{"compound": "8H-silicon carbide", "system": "at 6 GPa", "method": "HISS", "calculated direct band gap [eV]": 4.466, "measured": "SiC (3C, F-43m) at ambient pressure: smallest direct gap 6.0 eV (298 K)"}
{"compound": "MgZr2Ti", "space_group": "P4/mmm", "method": "PBEsol", "ρ(300 K) [micro-ohm cm]": 41}
{"compound": "Si4C3Ge", "space_group": "P-43m", "system": "+0.5% biaxial strain in the (001) plane", "method": "r2SCAN", "density of electronic states g(E) within roughly 0.2 eV on either side of the Fermi level [states/eV per atom]": 0.108, "energy difference ΔE with respect to the unstrained lattice [meV/atom]": 0.595, "direction-averaged in-plane stress σ_ip (positive for tension) [GPa]": 1.610}
{"compound": "TaV2C2", "space_group": "R-3m", "method": "HSE06", "lowest zone-centre optic mode frequency (negative when imaginary) [cm^-1]": 154.7}
{"compound": "Be2Zn3CdSe2Te4", "space_group": "C2", "system": "+2% uniaxial strain along [100]", "method": "r2SCAN", "remark": "without LO-TO splitting", "maximum zone-center phonon frequency (no LO-TO splitting) [cm^-1]": 453}
{"compound": "KNaCa2Cl2Br4", "space_group": "Amm2", "method": "HSE06", "calculated bandgap [eV]": 5.7}
{"compound": "Ni5Pt3Al2", "space_group": "Pm", "method": "r2SCAN", "average volume per atom [A^3/atom]": 12}
{"compound": "In2AlP2As", "space_group": "I-4m2", "system": "+0.8% biaxial strain in the (001) plane", "method": "M06-SX", "calculated direct band gap [eV]": 1.801}
{"compound": "Ru2CoPtNi2Al6", "space_group": "I4mm", "method": "SevenNet-0 (machine-learned potential)", "average volume per atom [A^3/atom]": 13}
{"compound": "RbK2TlBr4", "space_group": "P2/m", "system": "+2.4% biaxial strain in the (001) plane", "method": "TASK", "calculated direct band gap [eV]": 5.891}
{"compound": "Zn3CdSSe2Te", "space_group": "Cm", "method": "GW (G₀W₀@HSE06)", "calculated bandgap [eV]": 2.2}
{"compound": "TaRhCu4", "space_group": "F-43m", "method": "PBEsol", "ρ(300 K) [micro-ohm cm]": 23}
{"compound": "Rh3Zn5", "space_group": "Cmmm", "method": "r2SCAN", "density [g/cm³]": 9.827, "mean nearest-neighbour distance [Å]": 2.551, "cell parameter a [Å]": 6.624, "b lattice parameter [Å]": 7.951, "length of lattice vector c [Å]": 4.079, "mean radius of the first coordination shell around the rhodium site [Å]": 2.732}
{"compound": "GaAl2As3", "space_group": "I-4m2", "system": "-2.4% biaxial strain in the (110) plane", "method": "PET-OMAD-S (machine-learned potential)", "lattice thermal conductivity at room temperature, averaged over x, y and z [W/mK]": 32.16, "300 K lattice thermal conductivity (LTC) transverse to the c axis [W/mK]": 35.02, "direction-averaged lattice contribution to the thermal conductivity at room temperature with every element isotopically pure [W/mK]": 32.45}
{"compound": "Ti3Al", "space_group": "Pmmn", "method": "PBEsol", "density of electronic states g(E) within roughly 0.2 eV on either side of the Fermi level [states/eV per atom]": 0.936}
{"compound": "KSiO2H", "space_group": "Cmcm", "method": "r2SCAN", "electron effective mass [m_0]": 1.02}
{"compound": "B2Al2PSb2As", "space_group": "C2", "method": "SCAN", "remark": "doubtful: it includes the strain energy of another functional's geometry", "formation energy [eV atom⁻¹]": 0.0}
{"compound": "HfTi2Te6", "space_group": "P-31m", "system": "-3% biaxial strain in the (0001) plane, other dimensions held", "method": "r²SCAN+D3(BJ)", "density of electronic states g(E) within roughly 0.2 eV on either side of the Fermi level [states/eV per atom]": 0.409, "direction-averaged in-plane stress σ_ip (positive for tension) [GPa]": -3.414}
{"compound": "Cs4BeAs2", "space_group": "R-3m", "method": "r2SCAN", "harmonic average of the effective mass of holes over crystal directions [m_0]": 1.304}
{"compound": "CsAgAlF6", "space_group": "C2", "method": "r²SCAN+SOC", "average volume per atom [A^3/atom]": 19, "measured": "CsAgAlF6 (Pnma): volume 15.37 Å³/atom (diffraction)"}
{"compound": "TiTaMoRu3", "space_group": "P3m1", "method": "SOGGA", "average volume per atom [A^3/atom]": 15}
{"compound": "ScSbSe", "space_group": "P4/nmm", "method": "r2SCAN", "cell parameter a [Å]": 3.858, "length of lattice vector c [Å]": 9.830, "density [g/cm³]": 5.577, "mean nearest-neighbour distance [Å]": 2.804}
{"compound": "ordered GaAs0.25P0.75", "space_group": "I-42m", "method": "LDA", "calculated bandgap [eV]": 1.3, "measured": "GaAs0.25P0.75 (alloy, F-43m): band gap 2.12 eV (300 K, indirect, single-crystal epitaxial film, optical measurement)"}
{"compound": "L12 TiPd3", "method": "PBEsol", "density of electronic states g(E) within roughly 0.2 eV on either side of the Fermi level [states/eV per atom]": 0.574, "average v_F [10⁵ m/s]": 2.061}
{"compound": "Au2SnInSb", "space_group": "P3m1", "method": "HSE06", "remark": "doubtful: it relaxed to a cell whose proportions differ from the given one's by over 8%", "B_0 [GPa]": 69}
{"compound": "L12 Pt3Ag", "space_group": "Pm-3m", "system": "+1.6% biaxial strain in the (001) plane", "method": "r2SCAN", "density [g/cm³]": 18.26, "mean nearest-neighbour distance [Å]": 2.797, "shortest Ag–X distance (X in the first shell) [Å]": 2.797, "distance from silver to the furthest atom in its first coordination sphere [Å]": 2.851, "strain along the (001) plane normal [%]": -2.304}
{"compound": "SrZn3Ga", "space_group": "I4mm", "method": "r2SCAN", "formation energy [eV atom⁻¹]": -0.3}
{"compound": "Cd3HgSTe3", "space_group": "R3m", "method": "LDA", "formation energy [eV atom⁻¹]": -0.4}
{"compound": "Ga4BP5", "space_group": "I-4", "method": "PBEsol", "electron effective mass [m_0]": 0.31}
{"compound": "BaAu", "space_group": "P6_3/mmc", "method": "SG4", "density of electronic states g(E) within roughly 0.2 eV on either side of the Fermi level [states/eV per atom]": 0.595, "average v_F [10⁵ m/s]": 4.416, "modulus of rigidity (Hill average) [GPa]": 15.97, "Young's modulus E in the Hill approximation [GPa]": 42.11, "elastic constant C11 [GPa]": 55.64, "elastic constant C12 [GPa]": 29.57}
{"compound": "Pt5Sn", "space_group": "C2/m", "method": "PBEsol", "calculated bandgap [eV]": 0.0}
{"compound": "Ti2WIn", "space_group": "P4/mmm", "system": "+3% uniaxial strain along [110]", "method": "PBEsol", "lowest zone-centre optic mode frequency (negative when imaginary) [cm^-1]": 114.1}